Calculated properties

compound & space group & system & method & cell volume per atom [Å^3/atom] & measured \\
\hline
zinc-blende cadmium monosulfide & - & -1% equibiaxial strain in (001) & DFT-PBEsol & 24.5 & unstrained CdS (F-43m): volume 24.81 Å³/atom (diffraction) \\
Zn$_2$AgBiO$_4$ & Pmc2$_1$, No. 26 & - & DFT-PBEsol & 13.5 & - \\
SnGeSi & Imm2 & +3% uniaxial strain along [100] & GFN1-xTB (tight binding) & 26.2 & - \\
Ge2BiSb3Te8 & Pm & - & PET-OMAD-S (machine-learned potential) & 29.2 & - \\
IrO2 & P42/mnm & -2% uniaxial strain along [001] & PET-OMAD-S (machine-learned potential) & 10.5 & unstrained IrO2 (P42/mnm): volume 10.68 Å³/atom (diffraction) \\
InGaSb2 & P3m1 & - & DFT (LDA) & 30.3 & - \\
Ni$_3$Cu$_4$ & I4/mmm, No. 139 & pressurized to 16 GPa & DFT-PBEsol & 10.1 & - \\
Y$_2$GaVO$_7$ & Cm, No. 8 & - & DFT-PBEsol & 14.2 & - \\
TiSn$_2$S$_3$Se$_3$ & P3m1, No. 156 & pressurized to 0.5 GPa & rev-vdW-DF2 & 22.8 & - \\
lithium hexachloroniobate (LiNbCl$_6$) & R-3, No. 148 & uniaxial strain ∥ [0001]: -1.6% & DFT-PBEsol & 22.7 & - \\
PtNi$_3$Cu$_2$Al$_4$ & P3m1, No. 156 & -0.5% equibiaxial strain in (10-10) & PW91 & 14.1 & - \\
Zn$_7$S$_4$Se$_3$ & R3m, No. 160 & R3m chemical order, 29% hetero-pairs & DFT (r2SCAN) & 20.9 & - \\